DFT results

Calculations on scandium indium nitride (ScInN2) in P3m1, no. 156 with PBEsol (remark: without LO-TO splitting) yield a highest Γ-point phonon frequency of 560 cm-1.
With PBEsol, we obtain for HfSiC2 in P3m1 a lattice parameter along the a axis of 3.282 Å and a lattice parameter c of 16.63 Å.
With HSE06@PBE, we obtain for C substituting for N (site 2 of 2) in beta-Si3N4 in P63/m (1 in 16) a theoretical maximum gap around the Fermi energy of 2.425 eV, a theoretical occupied-unoccupied gap of 1.717 eV, a total magnetic moment per cell of 1 μ_B and a largest local magnetic moment (spin contribution) of 0.228 μ_B. In the lab, undoped Si3N4 (amorphous) shows a band gap of 5.0 eV (stoichiometric).
With PBEsol, we obtain for a (001) surface slab of nickel silicide (NiSi) (~11 Å thick, outermost Ni replaced by Pt) a mean nearest-neighbor separation of 2.279 Å, a thickness d from the bottommost to the topmost atom of 10.21 Å and a shortest interatomic distance between a substituted site and the remainder of the film of 2.388 Å.
Calculations on Ge2TeS in P4/mmm, no. 123 with PBE (remark: doubtful: the cell and its end members may not have kept one structure) yield a GeS–GeTe mixing energy (Fm-3m endmembers as reference) of 102.4 meV per atom.
With HSE06@PBE, we obtain for the (110) surface of zinc-blende GaAs in F-43m (16.0 Å film) an E_vac − E_CBM of 3.7 eV. As measured, the (110) surface of GaAs (F-43m) has an electron affinity of 4.07 eV (single crystal, (110) face, photoelectric threshold minus gap).
Calculations on a (10-10) slab of Ni2In3 intermetallic in P-3m1, no. 164 (film thickness 11.3 Å) with PBEsol yield a specific surface energy of 1.5 J m-2.
Calculations on TaSiC2 in P63mc, no. 186 with r²SCAN yield a density of states N(E) averaged over approximately EF ± 0.4 eV of 0.325 states/eV per atom.
With LDA+U, we obtain for a (100) slab of sodium lithium cobalt oxide (Na2LiCo3O6) in C2/m, no. 12 (film thickness 6.3 Å) an ionization energy of 4.1 eV.
Calculations on the (010) surface of TaWSi4 in Cmmm (4.0 Å film) with r²SCAN yield a specific surface energy of 2.4 J m-2.
Calculations on scandium gallium yttrium nitride (Sc2Ga2YN5) in I-4m2, no. 119 with PBEsol yield an average volume per atom of 14 Å3/atom.
Calculations on TaNb3AsP3 in Pmm2, no. 25 with PBE yield a VRH shear modulus G of 106.6 GPa, a VRH-averaged elastic modulus E of 268.3 GPa and a Voigt-Reuss-Hill Poisson ratio ν_VRH of 0.258.
With PBE, we obtain for a (100) surface slab of palladium indium antimonide (Pd2InSb) (slab thickness of about 8 Å, indexed in the ordered cell, In atoms nearest the surface replaced with Al) a mean nearest-neighbor separation of 2.661 Å, a thickness d from the bottommost to the topmost atom of 5.416 Å and a shortest interatomic distance between a substituted site and the remainder of the film of 2.581 Å.
Calculations on V(O)× in Ca4PBiO in I4mm, no. 107 (35-atom host supercell, chemical potentials taken from the elemental phases) with vdW-DF-cx (remark: doubtful: it includes the strain energy of another functional's geometry) yield a defect formation enthalpy ΔHf of 6.9 eV.
Calculations on a (10-10) slab of titanium selenide (TiSe) in P63/mmc, no. 194 (film thickness 5.8 Å) with PET-OMat-S (machine-learned potential) yield a specific surface energy of 0.4 J m-2.
With PBEsol, we obtain for Si substituting for Ga in monoclinic GaAlO3 in C2/m (16.7% Si) a theoretical maximum gap around the Fermi energy of 3.062 eV and a theoretical occupied-unoccupied gap of 0.000 eV. In experiments on GaAlO3 (alloy, R-3c), the band gap is 6.45 eV (film, XPS energy-loss onset).